Computed values

PBEsol predicts that a (100) film of RbIn4I5 (about 11 Å thick ({310} on the underlying cubic axes), with Tl for the outermost In) has an electron affinity of 2.69 eV.
PET-MAD-S 1.6 (machine-learned potential) gives ZrIrP in No. 189 an elastic constant C44 of 78.62 GPa, a Poisson's ratio (Hill average) of 0.311, a longitudinal speed of sound in a polycrystal of 5.229 km/s, a transverse speed of sound in a polycrystal of 2.738 km/s and an elastic Debye temperature of 365.8 K.
r2SCAN+D3(BJ) predicts that Sb_S in WMoSSe3 in No. 25 (1 in 8) has a substitution energy of 2.62 eV.
r2SCAN predicts that neutral Sb_As (site 1 of 3) in Al7P3As3Sb in No. 44 (28-atom cell) has a mean outward shift of the defect site's first shell of neighbours of 0.130 Å and a largest shift of a host atom of 0.137 Å.
HSE06+D3(BJ) predicts that Sn5S8Se2 in No. 164 has a calculated widest gap near the Fermi level of 1.526 eV and a calculated gap between filled and empty levels of 1.526 eV. Measurements on SnS1.6Se0.4 (alloy, P-3m1) find an optical gap of 1.9 eV (300 K, piezoreflectance).
HSE06 gives neutral v_Hf in Hf3Zr3NiBi2 in No. 157 (27-atom cell, from the pure elements) (remark: doubtful: it includes the strain energy of another functional's geometry) a defect formation energy of 2.97 eV.
HSE06 gives the (110) surface of CoCu2Al2 in I4mm (6.3 Å film) (remark: doubtful: it includes the strain energy of another functional's geometry) a surface energy of 1.08 J/m2.
PBEsol gives Ga_Os in Rb2OsF2Br4 in No. 12 (1 in 4) a net spin moment of the cell of 7 μB and a largest spin moment on one atom of 1.220 μB.